{"compound": "orthorhombic Mg2AgF5", "space_group": "Cmcm", "system": "neutral missing F atom (site 3 of 3), 48-atom cell, μi = μi(pure element)", "method": "SevenNet-l3i5 (machine-learned potential)", "formation enthalpy [eV]": 4.02}
{"compound": "(11-20)-oriented rhombohedral BaCu2Al surface", "space_group": "R-3m", "system": "film 12.8 angstroms in thickness", "method": "PET-OMAD-S (machine-learned potential)", "surface energy σ [J m⁻²]": 0.87}
{"compound": "ScInS3", "system": "Zr substitutional on Sc in a sheet, 1 in every 4 substituted", "method": "hybrid DFT (HSE06)", "theoretical maximum gap around the Fermi energy [eV]": 2.381, "theoretical highest occupied to lowest unoccupied eigenvalue gap [eV]": 0.000}
{"compound": "monoclinic ZnWO4 (zinc tungsten oxide)", "space_group": "P2/c", "system": "Se substitutional on O (2-fold site), 1 in every 16 substituted", "method": "hybrid DFT (HSE06)", "remark": "doubtful: it relaxed to a cell whose proportions differ from the given one's by over 8%", "energy of substitution [eV]": 3.36}
{"compound": "monoclinic ordered Hf0.75Zr0.25N", "space_group": "C2/c", "method": "PET-OMat-S (machine-learned potential)", "formation energy from the elements [eV atom⁻¹]": -1.82}
{"compound": "(110)-oriented cubic ZrIrPdAl surface", "space_group": "F-43m", "system": "film 4.5 angstroms in thickness", "method": "PET-OMat-S (machine-learned potential)", "surface energy σ [J m⁻²]": 1.31}
{"compound": "tetragonal CaRhBi2", "space_group": "P4/nmm", "system": "Pb substitutional on Bi (8-fold site), 1 in every 16 substituted", "method": "DFT (r2SCAN)", "unit-cell parameter a [angstrom]": 4.557, "unit cell dimension c [angstrom]": 9.912, "average bond length at the dopant site (8 nearest neighbors) [angstrom]": 3.348, "ΔV/V (per-atom volumes) [%]": -0.406}
{"compound": "monoclinic TiIr2", "space_group": "C2/m", "system": "Fe substitutional on Ir (next to 7 Ir and 5 Ti), 1 in every 24 substituted", "method": "DFT (r2SCAN)", "mean density of states in a window of roughly ±0.4 eV centred on EF [states/eV per atom]": 0.577, "spin polarization near the Fermi level [%]": -1.95, "total magnetization of the cell [μB]": 1.98, "highest spin magnetic moment among all atomic sites [μB]": 2.705}
{"compound": "CaMgSi", "space_group": "P4/nmm", "method": "DFT (r2SCAN)", "theoretical energy band gap [eV]": 0.22, "experiment": "CaMgSi (Pnma): band gap = 0.26 eV (photoemission)"}
{"compound": "(100)-oriented orthorhombic ordered Cd0.2Hg0.4Zn0.4Se surface", "space_group": "Imm2", "system": "film 4.2 angstroms in thickness", "method": "hybrid DFT (HSE06)", "ionization potential (IP) [eV]": 5.83}
{"compound": "CuBi", "system": "Sb substitutional on Bi (11-fold site) in a sheet, 1 in every 16 substituted", "method": "DFT-PBEsol", "vacuum work function [eV]": 3.79}
{"compound": "monoclinic GaAl3N3P", "space_group": "Cm", "system": "Si substitutional on Ga, 1 in every 4 substituted", "method": "DFT (r2SCAN)", "unit-cell parameter a [angstrom]": 12.19, "b lattice parameter [angstrom]": 3.307, "unit cell dimension c [angstrom]": 5.732, "average bond length at the dopant site (4 nearest neighbors) [angstrom]": 1.862, "ΔV/V (per-atom volumes) [%]": -0.254}
{"compound": "Mg2Ga2Al3", "space_group": "C2/m", "method": "DFT (LDA)", "mean density of states in a window of roughly ±0.2 eV centred on EF [states/eV per atom]": 0.295}
{"compound": "orthorhombic Li5PS4Cl2", "space_group": "Amm2", "system": "Bi substitutional on S (4-fold site), dopant: Bi, 25%", "method": "DFT-PBEsol", "unit-cell parameter a [angstrom]": 7.178, "b lattice parameter [angstrom]": 10.59, "unit cell dimension c [angstrom]": 6.514, "average nearest-neighbor distance at the doped site [angstrom]": 2.571, "ΔV/V (per-atom volumes) [%]": 12.73}
{"compound": "(101)-oriented tetragonal Cs2TeI4 surface", "space_group": "I4/mmm", "system": "film 12.9 angstroms in thickness", "method": "hybrid DFT (HSE06)", "mean nearest-neighbor separation [angstrom]": 3.248, "geometric slab thickness excluding atomic radii [angstrom]": 9.985, "minimum interatomic distance [angstrom]": 2.951}
{"compound": "tetragonal SrLaRh2N2", "space_group": "P-4m2", "system": "O substitutional on N, 1 in every 8 substituted", "method": "DFT-PBEsol", "energy of substitution [eV]": -2.02}